SrAu2Ge2 (I4/mmm): theory against experiment

Lattice constant c: lab: 10.35 Å (single crystal, single-crystal X-ray diffraction) | calculated: r²SCAN 10.53 Å
Lattice constant a: lab: 4.51 Å (single crystal, single-crystal X-ray diffraction) | calculated: r²SCAN 4.587 Å
Volume: lab: 21.05 Å³/atom (diffraction) | calculated: PBE 22.15 Å³/atom; PBEsol 21.65 Å³/atom; r²SCAN 21.45 Å³/atom; WC 21.93 Å³/atom; MACE-MPA-0 (machine-learned potential) 22.85 Å³/atom; optPBE-vdW 23.15 Å³/atom; LDA 20.33 Å³/atom; rev-vdW-DF2 22.79 Å³/atom; TPSS 22.45 Å³/atom; r²SCAN+rVV10 21.09 Å³/atom
Density: lab: 9.89 g/cm³ (ThCr2Si2 type, X-ray density, X-ray diffraction) | calculated: r²SCAN 9.7 g/cm³; PBE 9.4 g/cm³; r²SCAN+rVV10 9.87 g/cm³; LDA 10.24 g/cm³